Computed values

| crystal | symmetry | system | measured | method | remark | result |
|---|---|---|---|---|---|---|
| Hf6NiSe2 | P-62m | (10-10) surface, 19.0 Å thick film | - | hybrid DFT (HSE06) | - | computed band gap 0.00 eV |
| Rb2TlInO4 | P2/m | V_Rb (q = 0) (site 2 of 2), simulation box of 32 atoms | - | r²SCAN-L | - | net spin moment of the cell 1 μB; largest spin moment on one atom 0.074 μB |
| In5Bi | R32 | (10-10) surface, 9.9 Å thick film | - | r²SCAN+SOC | doubtful: it includes the strain energy of another functional's geometry | surface energy 0.27 J/m² |
| 2H-ScCuO2 | P6_3/mmc | - | a = 3.216, c = 11.407 Å (100 K, diffraction) | DFT (PBEsol) | - | lattice constant a 3.203 Å; lattice constant c 11.28 Å |
| orthorhombic AgGaS2 | - | (010) surface, 7.9 Å thick film | AgGaS2 (Pna21): band gap = 2.7 eV (nanostructure, 295 K, optical absorption) | HISS | - | computed band gap 3.36 eV |
| Sc4Pd2CuGa | R-3m | Ge_Ga, on 1 of 4 sublattice sites | - | hybrid DFT (HSE06) | - | substitution energy -0.25 eV |
| Sn2HfSiO6 | R3 | two-dimensional (2D) nanosheet, 2-layer stack | - | hybrid DFT (HSE06) | - | computed band gap 3.24 eV |
| Cu3Sn | P6_3/mmc | Ge_Cu, on 1 of 18 sublattice sites | - | DFT (LDA) | - | density of states within about 0.4 eV of the Fermi level 0.268 states/eV per atom |